Calculated properties

Crystal, Space group, Case, measured, Theory, Remark, Result
ZrPtS2Se2, Pm, "two-dimensional structure, layer count 2", -, r2SCAN+rVV10, -, calculated bandgap 0.6 eV
bcc Mo(110) surface, -, 11.2 Å thick, -, PW91, -, density of electronic states g(E) within roughly 0.2 eV on either side of the Fermi level 0.849 states/eV per atom
La2Ni4Si3Ge, Amm2, -, -, revPBE, -, density of electronic states g(E) within roughly 0.4 eV on either side of the Fermi level 0.723 states/eV per atom
ZnCd5O6, P31m, -, -, DFT-PBEsol, -, E_f -1.1 eV per atom
In5AlN2Sb4, Pm, "neutral V_Sb (site 1 of 4), supercell size: 24 atoms, reference: pure elements", -, DFT (r2SCAN), -, E_f 1.8 eV
RuIrCo, Imm2, -, -, MACE-MPA-0 (machine-learned potential), without LO-TO splitting, highest Γ-point phonon frequency 186 cm-1
Ti2Mo3, C2/m, -, -, PET-MAD-S 1.6 (machine-learned potential), -, mean atomic volume 16 A^3/atom
NiSi, -, "slab model of the (001) surface, thickness ~11 Å, Al replacing the outermost Si atoms", -, DFT-PBEsol, -, electron work function 4.0 eV
K2AlInTe4, I-42m, -, -, DFT-PBEsol, -, mean electronic dielectric constant ε_∞ 7.361; zero-frequency electronic refractive index (directional average) 2.713
BiPO4, Cmcm, -, "BiPO4 (P21/c): band gap 3.92 eV (powder, diffuse reflectance)", HSE06@PBE, -, calculated bandgap 5.2 eV
HfTiH2, Pm, -, -, DFT-PBEsol, -, density of electronic states g(E) within roughly 0.4 eV on either side of the Fermi level 0.578 states/eV per atom
TaNbC2(110) surface, P4/mmm, 4.4 Å thick, -, DFT-PBEsol, -, density of electronic states g(E) within roughly 0.2 eV on either side of the Fermi level 0.357 states/eV per atom
ZrSiS, P4/nmm, "Ti_Zr, -2.4% biaxial strain in the (001) plane, 1/8 doping", -, DFT-PBEsol, -, ΔE_sub 0.7 eV
TaNbRu2(110) surface, P4/mmm, 6.5 Å thick, -, DFT-PBE, -, electron work function 4.5 eV
CdHgZn3S5, R3m, -, -, DFT-PBE, -, reciprocal of the direction-averaged inverse hole effective mass 0.420 m_0
SrCaO2, R-3m, "N_O, 1 of 14 replaced", -, DFT (r2SCAN), -, total spin magnetic moment of the cell 0.999 μ_B
In2Ga2SSe3, P3m1, "neutral V_Ga (next to 1 Ga and 3 Se), 32 atoms per supercell", -, r2SCAN+D3(BJ), -, calculated largest E_g near the Fermi energy 0.575 eV; calculated energy separation between the highest filled and lowest empty states 0.000 eV
AuGa, Pnma, "(100) surface, 6.2 Å film", -, PET-MAD-S 1.6 (machine-learned potential), -, surface formation energy 0.9 J/m^2
PbSnO2, Pmm2, "two-dimensional structure, layer count 2", -, DFT (LDA), -, calculated bandgap 1.1 eV
SnZnSeTe, R3m, "(11-20) surface, 10.2 Å film", -, DFT-PBE, -, CBM depth below vacuum 3.7 eV
2H-WSe2, -, "Br_Se, 1 of 16 replaced", -, PBE+D3(BJ), -, ΔE_sub 1.3 eV
Ge3Si3N8, P-6, "C_N (next to 3 Si), 1 of 16 replaced", -, DFT-PBEsol, doubtful, calculated largest E_g near the Fermi energy 1.537 eV
In2GaP2As(010) surface, Imm2, 12.3 Å thick, -, DFT-PBEsol, -, surface formation energy 0.7 J/m^2
KPd2O3, R-3m, "Ba_K, 1 of 8 replaced", -, HSEsol, doubtful, calculated largest E_g near the Fermi energy 1.095 eV
K2NiF4-type Ba2ZrS4(100) surface, -, 4.9 Å thick, -, HSE06@PBE, -, CBM depth below vacuum 2.5 eV
Ag2AlGaSe2Te2, C2, -, -, DFT-PBEsol, -, Ga–neighbour distance averaged over the 4 closest atoms 2.531 Å
Pb3CdS4, R-3m, "In substituting for Cd, 1 in 4", -, SCAN, -, calculated largest E_g near the Fermi energy 0.667 eV; calculated energy separation between the highest filled and lowest empty states 0.000 eV
CaIn2, P63/mmc, "(11-20) surface, 9.7 Å film", -, MACE-MPA-0 (machine-learned potential), -, surface formation energy 0.7 J/m^2
Li2GeSeS2, Cc, -, -, DFT-PBE, -, mean atomic volume 22 A^3/atom
MnFeB2, -, "slab model of the (100) surface, ~7 Å thick, indexed on the ordered crystal's axes", -, DFT (r2SCAN), -, calculated bandgap 0.0 eV
Sc3In, -, "slab model of the (111) surface, thickness ~8 Å, Cd replacing the outermost In atoms", -, DFT-PBEsol, -, density of electronic states g(E) within roughly 0.2 eV on either side of the Fermi level 1.655 states/eV per atom
skippenite (Bi2Se2Te), -, "two-dimensional structure, 1-layer slab", -, RPBE+D3, -, ionization energy 5.9 eV